## Ba₈BiCr₇F₄₀ (P1)
r2SCAN+U results
bulk elastic modulus: 49 GPa

## SrCrTeO₆ (C2)
r2SCAN+U results
theoretical smallest direct gap: 1.22 eV

## Ba6ThO8 (Fm-3m)
r2SCAN results
rigidity modulus: 37 GPa
Young's modulus of elasticity: 94 GPa

## (121) orthorhombic perovskite calcium ruthenium trioxide surface, slab: large
r2SCAN results
*OH adsorption energy ΔE from r2SCAN: -1.15 eV
*OOH adsorption energy ΔE from r2SCAN: 2.31 eV
E_ads(OH) − E_ads(OOH) (r2SCAN): -3.465 eV

## B1 tantalum(IV) carbide
r2SCAN+rVV10 results
cell volume per atom: 11 Å3/atom
experimental value: volume 11.04 Å³/atom (diffraction)

## (100) BaBiBS₄ surface (C2/m)
r2SCAN results
VBM depth below vacuum: 5.6 eV

## In18TiMo2O36 (P1)
r2SCAN results
bulk elastic modulus: 154 GPa

## (110) zinc blende yttrium(III) nitride surface
r2SCAN results
surface energy: 1.4 J/m2

## chalcopyrite CGSe
r2SCAN+rVV10 results
mass density: 5.62 g/cc
energy of cohesion: 3.70 eV/atom
experimental value: density 5.56 g/cm³ (chalcopyrite), cohesive energy 3.456 eV per atom (heat of atomization)

## ZnAlPSe (R3m), (01-18) surface
band alignment in G0W0 (on r2SCAN's bands) results
ionization energy (G0W0): 6.82 eV
E_vac − E_CBM (G0W0, most stable face): 3.53 eV

## Ca2Sb2O7 (Imma)
r2SCAN results
mass density: 5.17 g/cc
decomposition energy (negative if stable): -81 meV atom⁻¹
energy of cohesion: 5.01 eV/atom

## (110) Cs₁₀AsNS₈Cl₄ surface (Imm2)
r2SCAN results
surface energy: 0.0 J/m2

## Mg₂O(SO₄) (C2/m)
r2SCAN+rVV10 results
cell volume per atom: 12 Å3/atom

## aluminium oxide (Al₂O₃) (Pbcn)
r2SCAN results
formation energy from the elements: -3.2 eV/atom
experimental value: Al2O3 (α, R-3c): formation enthalpy -1675.7 kJ/mol

## Ca2Cu7Al3 (P2/m)
r2SCAN results
rigidity modulus: 47 GPa
Young's modulus of elasticity: 122 GPa

## LiGe₃SbTe₅ (R3m)
r2SCAN results
mass density: 5.80 g/cc
decomposition energy (negative if stable): 48 meV atom⁻¹
energy of cohesion: 2.91 eV/atom

## Hf₂CH₂ (P-3m1)
r2SCAN results
contribution of {0001} to the surface area of the equilibrium crystal shape (ECS): 35.1 %

## kesterite-type Ag₂ZnGeS₄
HSE06 results
hole Fermi surface complexity factor (HSE06): 1.4
HSE06 hole effective mass along the lightest direction: 0.79 m0
maximum effective mass of holes over all directions with the HSE06 hybrid functional: 1.18 m0
smallest HSE06-calculated vertical energy distance from the hole band to the next band near the VB edge: 0.16 eV
assured Nv*K* for holes (HSE06): 1.4
assured HSE06 hole DOS effective mass: 1.30 m0

## (110) WSi surface (P4/nmm), slab: large
the study of adsorption in BEEF-vdW (on RPBE's structures) results
BEEF-vdW ensemble spread in ΔE_ads(CO): 0.12 eV

## Ag₂Al₂TeS₃ (C2)
HSE06 results
theoretical band gap: 2.6 eV

## (111) CaTm₂Se₄ surface (P2/m)
the study of adsorption in HSE06+D4 (starting from r2SCAN's structures) results
HSE06-D4 Ead of O: 1.08 eV
HSE06-D4 Ead of S: -0.41 eV
HSE06+D4 adsorption energy difference (O minus S): 1.487 eV

## Mg₄TeSe₂S (P-4m2), Si dopant on a Te site (Si_Te)
r2SCAN+rVV10, against HSE06's band edges results
depth of the donor charge transition level from the CBM: 1.89 eV
acceptor transition level relative to the valence band maximum: 1.97 eV
deepest defect energy level (above the VBM or below the CBM, whichever is closer): 0.98 eV
defect luminescence band maximum: 0.56 eV
classical capture barrier height in the configuration coordinate diagram: 0.06 eV

## (01-15) NiRh₃Cd₂ surface (R-3m), NSP calculation
r2SCAN results
electron work function: 4.6 eV

## Pt5Be3 (P4/mmm), (103) surface
r2SCAN results
electron work function: 5.2 eV

## Cu8SnGe7O8N8 (Cm)
r2SCANh results
formation energy from the elements: -0.6 eV/atom

## KMgAs (P4/nmm)
r2SCAN results
theoretical smallest direct gap: 1.82 eV

## samarium(III) metaphosphate (SmP₃O₉) (C222₁)
r2SCAN results
rigidity modulus: 36 GPa
Young's modulus of elasticity: 94 GPa

## bismuth iridate pyrochlore
r2SCAN+rVV10 results
formation energy from the elements: -1.2 eV/atom

## Ce₂BiN (P4/nmm)
r2SCAN+rVV10 results
remark: the magnetic order is undecided
maximum atomic magnetic moment μ_max: 0.91 μB
magnetisation μ0M: 0.22 T
unsigned degree of spin polarisation at EF: 85 %
magnetic energy difference ΔE = E_other − EFM (lowest-energy other order): 2 meV per magnetic atom

## NbV₃Se₈ (P-6m2)
r2SCAN+rVV10 results
cell volume per atom: 21 Å3/atom

## IrSbSe₄ (C2/m)
HSE06 results
theoretical band gap: 1.2 eV

## Sr5Nb4O15 (P-3c1), (0001) surface, atoms: as cut, against: water
band alignment (HSE06, as a correction to r2SCAN+rVV10) results
HSE06 driving force for photocatalytic H₂ evolution at pH 7: 3.87 eV
depth of the valence band edge below the water oxidation level at pH 7 with the HSE06 hybrid functional: -0.70 eV
limiting driving force for water splitting at pH 7 (HSE06): -0.70 eV